## wurtzite SiGe (space group P63mc, No. 186), uniaxial [0001] strain of -2.4%
GW (G0W0 from PBE) results
calculated minimum direct energy gap: 0.541 eV

## hexagonal H4NF (space group P63mc, No. 186), +2.25% shear, axes [1-100] and [0001]
r2SCAN meta-GGA results
calculated minimum direct energy gap: 6.785 eV

## beta-Ge3N4 (space group P63/m, No. 176), biaxially strained by +2% in the (0001) plane
HSE06@PBE results
calculated minimum direct energy gap: 3.084 eV

## orthorhombic osmium tin selenide (OsSnSe) (space group Pmn21, No. 31), using the OsSnS cell parameters
HSE06@PBE results
calculated minimum direct energy gap: 1.559 eV

## tetragonal strontium gallium tantalum oxide (Sr2GaTaO6) (space group I4/m, No. 87)
rev-vdW-DF2 results
calculated minimum direct energy gap: 4.231 eV

## orthorhombic perovskite BaTiO3, biaxially strained by -1% in the (001) plane
GGA-PBE results
calculated minimum direct energy gap: 2.869 eV
experimental value: unstrained BaTiO3 (tetragonal, P4mm): smallest direct gap = 3.05 eV (single crystal, 298 K, from k^2 extrapolation, optical absorption edge)

## W2MoSi6 (space group C222), +3% biaxial strain in the (001) plane, other dimensions held
HSE06 hybrid DFT results
calculated minimum direct energy gap: 0.732 eV

## rhombohedral Sn3GeTe4 (space group R3m, No. 160)
HSE06@PBE results
calculated minimum direct energy gap: 0.194 eV

## Li2TaNbO6 (space group R3), +3.38% shear strain between [11-20] and [0001]
GGA-PBEsol results
calculated minimum direct energy gap: 3.474 eV

## Sc2O3 (space group P-3m1)
HSE06 hybrid DFT results
calculated minimum direct energy gap: 5.539 eV
experimental value: Sc2O3 (Ia-3): band gap = 6.0 eV (approximate)

## monoclinic SnPSe3 (space group P21/c, No. 14), uniaxial [100] strain of -1%
DFT-LDA results
calculated minimum direct energy gap: 1.170 eV
experimental value: unstrained SnPSe3 (P21/c): band gap = 1.73 eV (single crystal)

## hexagonal ZnS
PBE0@PBE results
calculated minimum direct energy gap: 3.958 eV
experimental value: band gap = 3.91 eV (2H, 2 K, gap at Gamma)

## zinc-blende GaN, at 8 GPa
GW (G0W0 from PBE) results
calculated minimum direct energy gap: 3.062 eV
experimental value: GaN (zincblende, F-43m) at ambient pressure: band gap = 3.3 eV (0 K, direct)

## InAl2As2Sb (space group Cm), on the lattice of GaAl2As2Sb
WC results
calculated minimum direct energy gap: 0.894 eV

## orthorhombic SiO2 (space group C2221, No. 20)
WC results
calculated minimum direct energy gap: 5.739 eV
experimental value: SiO2 (P42/mnm): optical gap = 8.75 eV (single crystal, 290 K, optical absorption threshold)

## Sb2SeTe2, sheet, +3% uniaxial strain along a shortest lattice vector
DFT-LDA results
calculated minimum direct energy gap: 0.785 eV

## tetragonal yttrium scandium indium nitride (YSc4InN6) (space group P4mm, No. 99)
GGA-PBE results
calculated minimum direct energy gap: 0.165 eV

## trigonal Zn2SeTe (space group P3m1, No. 156)
PBEsol0 results
calculated minimum direct energy gap: 2.122 eV
experimental value: ZnSe0.5Te0.5 (alloy, F-43m): band gap = 2.3 eV

## cubic calcium chloride (CaCl2) (space group Fm-3m, No. 225)
GW (G0W0 from PBE) results
calculated minimum direct energy gap: 7.773 eV
experimental value: CaCl2 (Pnnm): band gap = 10.5 eV (single crystal, XPS and quantum yield)

## orthorhombic perovskite SrZrO3 (space group Pnma, No. 62)
LAK results
calculated minimum direct energy gap: 4.481 eV

## ferroelectric NaNO2
GW (G0W0 from PBE) results
calculated minimum direct energy gap: 6.760 eV
experimental value: optical gap = 3.14 eV (single crystal, 298 K, approximate, optical absorption edge)

## tetragonal lanthanum bismuth aluminum oxide (LaBiAl2O6) (space group P4/mmm, No. 123), using the LaYAl2O6 cell parameters
GGA-PBEsol results
calculated minimum direct energy gap: 3.347 eV

## rhombohedral NaAgClBr (space group R3m, No. 160)
PBE+D3 results
calculated minimum direct energy gap: 2.359 eV

## perovskite-type RbNbO3 (space group Amm2, No. 38)
DFT-LDA results
calculated minimum direct energy gap: 2.613 eV